DFT results

## Au2Pd6Mg [C2/m]
r2SCAN results
EFG tensor eigenvalue Vzz for Mg: 0.14 ×10²¹ V/m²
ηQ(Mg): 0.92
absolute value of eQV_zz/h at the magnesium nucleus: 0.689 MHz
highest nuclear quadrupole resonance frequency of magnesium: 0.185 MHz

## Cm4O3Br4 [Pmm2]
r2SCAN+rVV10 results
intralayer electron effective mass: 1.6 m₀
electron effective mass mn* (density of states): 2.1 m₀
effective density of states in the conduction band at 300 K: 7.7e+19 cm⁻³
separation between the lowest conduction band and the next one of the same spin: 0.08 eV
energy distance to the bottom of the conduction band of opposite spin: 0.03 eV
effective mass of a hole (m*h): 3.1 m₀

## MgV4S8 [F-43m]
r2SCAN results
V local moment: 1.40 μ_B

## PtCu6Au3 [P21/m]
r2SCAN results
average QTAIM atomic volume of Pt: 17.3 Å3
average QTAIM atomic volume of Cu: 11.0 Å3
average QTAIM atomic volume of Au: 18.0 Å3

## C5H8O7P2S2 [C2/c]
r2SCAN+rVV10 shifted to the HSE06 gap results
E_onset (direct absorption, α = 1/μm): 4.27 eV
computed absorption edge offset above Eg: 0.06 eV
E_onset (direct absorption, α = 10/μm): 4.30 eV
α_direct at λ = 589 nm: 0.00 per μm
limiting efficiency of a 0.5-micrometre-thick solar cell based on the direct absorption spectrum: 0.0 %

## Ag2Cu(SeO3)2 [C2/m]
r2SCAN+rVV10 results
net magnetic moment μ: 0.00 Bohr magnetons per atom

## LaTaN2S [P4mm]
r2SCAN results
absolute value of eQV_zz/h at the tantalum nucleus: 3004 MHz
highest nuclear quadrupole resonance frequency of tantalum: 644 MHz
EFG tensor eigenvalue Vzz for N: -1.97 ×10²¹ V/m²
ηQ(N): 0.19
absolute value of eQV_zz/h at the nitrogen nucleus: 0.973 MHz
highest nuclear quadrupole resonance frequency of nitrogen: 0.775 MHz

## Ga3Mg3Sc2 [Pm]
r2SCAN results
small-sphere absorption in water over the 400–700 nm range: 13 μm²/μm³
small-sphere absorption in water over the 700–1350 nm range: 4.7 μm²/μm³

## sarcopside-type Fe3P2O8
r2SCAN+U results
nearest-neighbour P–O distance: 1.53 Å
nearest-neighbour Fe–O distance: 2.04 Å

## Ru2NiBaO8 [C2/m]
r2SCAN+U results
dE_g/dP: -56.3 meV/GPa
computed bandgap volume deformation potential αV: 1.87 eV
computed slope of the minimum direct gap vs. ln(V/V0): 1.87 eV
fractional change in magnetic moment per fractional change in volume: 0.14
bulk modulus B: 33.1 GPa

## CrYF5 [P21/c]
r2SCAN+U shifted to the HSE06 gap results
refractive index extrapolated to infinite wavelength: 1.43
ε∞: 2.05
n at 589 nm: 1.44
optical birefringence (λ → ∞): 0.008
birefringence Δn at 589 nm: 0.008
V-number: 68

## Bi2Sn4Se7 [C2/m]
r2SCAN+rVV10 results
modulus of rigidity: 19.9 GPa
E: 50.7 GPa
Poisson's ratio ν: 0.28
volumetric mass density: 6.49 g/cm^3
bulk modulus B: 36.4 GPa
universal anisotropy index (5G_V/GR + KV/KR − 6): 5.1
lab value: Bi2Sn4Se7 (cubic, Fm-3m): density 6.581 g/cm³ (calculated from X-ray cell)

## AlPtPd [Pnma]
r2SCAN results
volume: 14.4 Å3/atom

## V2NaO4 [C2/c]
r2SCAN+U results
volume: 11.9 Å3/atom
lab value: volume 11.58 Å³/atom (293 K, diffraction)

## η-Ti3N2 [R-3m]
r2SCAN results
bare plasma frequency ωpl: 2.80 eV
r.m.s. Fermi speed: 3.09 ×10⁵ m/s
ρ0 × λ: 20.6 ×10⁻¹⁶ Ω m²
smallest principal plasma frequency: 2.50 eV
maximum plasma energy ħω_p: 3.31 eV
ρ × λ (best axis): 16.0 ×10⁻¹⁶ Ω m²

## CeOF [P4/nmm]
r2SCAN+U results
EFG tensor eigenvalue Vzz for O: 0.24 ×10²¹ V/m²
ηQ(O): 0.18
absolute value of eQV_zz/h at the oxygen nucleus: 0.147 MHz
highest nuclear quadrupole resonance frequency of oxygen: 0.044 MHz
EFG tensor eigenvalue Vzz for F: 0.084 ×10²¹ V/m²
ηQ(F): 0.37